Benchmark for CdIn2Te4 (I-42m)

Highest zone-center phonon (calculated without LO-TO splitting): calculated: r2SCAN 177.1 cm⁻¹; r²SCAN+rVV10 180 cm⁻¹ | lab: 169 cm⁻¹ (infrared reflectivity)